DFT results

According to WC, NiMo7 intermetallic in P4/mmm, No. 123 has a DOS within ~0.2 eV of E_F of 0.884 states/eV per atom. According to HSE, V6MnCo intermetallic in Cmmm, No. 65 (-0.75% biaxial strain in the (010) plane) has a calculated energy gap of 0.00 eV. At the r2SCAN+rVV10 level, CoNi2Ge in P4/mmm (remark: doubtful) shows a B_0 of 200 GPa. At the PBEsol+DMFT level, copper gold gallium selenide (Cu2AuGaSe4) in I-42m, No. 121 (+2% biaxial strain in the (100) plane) shows a maximum PM-phase persistent d-shell moment of 0.014 μ_B, a largest instantaneous d-shell moment m_inst of 0.370 μ_B and a ratio of the quasiparticle effective mass to the band mass of 1.004. According to GFN1-xTB (tight binding), Pt4S3Se7Ti in P3m1, No. 156 (remark: doubtful: it relaxed to a cell whose proportions differ from the given one's by over 8%; without LO-TO splitting) has a highest phonon wavenumber at q = 0 (without LO–TO splitting) of 280 cm^-1. According to r²SCAN, lanthanum bismuth oxide (LaBiO2) in R-3m, No. 166 has a calculated energy gap of 0.00 eV. At the r²SCAN level, magnesium silver titanium selenide (MgAg2TiSe4) in I-4, No. 82 shows a c13 of 46.43 GPa, a c33 of 59.47 GPa, a c44 of 13.04 GPa, a VRH Poisson's ratio of 0.402, a v_L (polycrystal) of 3.708 km s⁻¹ and a polycrystalline shear wave velocity of 1.502 km s⁻¹. At the GGA-PBEsol level, cadmium mercury zinc selenide (Cd3Hg2ZnSe6) in P3m1, No. 156 shows a lowest zone-centre optic mode frequency (negative when imaginary) of 18.67 cm^-1. According to HSE06+D3, CH3Cl in Cmc21, No. 36 (at 1.5 GPa) has a lattice parameter a of 6.081 Å, a b lattice parameter of 4.854 Å, a lattice parameter c of 7.274 Å, a crystal density of 1.562 g/cc, an avg. NN distance r_NN of 1.222 Å and a min. C–1NN distance of 1.084 Å. According to r²SCAN, GeSc2Se4 in P-1, No. 2 has a formation enthalpy of -1.40 eV per atom. At the EAM (force field) level, PdCo2Pt5Ni2 intermetallic in P2/m, No. 10 shows a shear modulus (VRH average) of 63.94 GPa, a Hill-averaged Young's modulus of 176.0 GPa, a VRH Poisson's ratio of 0.377, a v_L (polycrystal) of 4.418 km s⁻¹, a polycrystalline shear wave velocity of 1.967 km s⁻¹ and a Debye temperature from elastic constants of 279.3 K. As measured, HfC (Fm-3m) has a density of 12.7 g/cm³ (face-centred cubic, theoretical density) and a = 4.64 Å (powder, X-ray diffraction). At the r²SCAN level, rock-salt HfC in Fm-3m shows a crystal density of 12.71 g/cc, an avg. NN distance r_NN of 2.317 Å, a lattice parameter a of 4.634 Å and a ⟨d⟩ from the Hf site to its 6 NNs of 2.317 Å.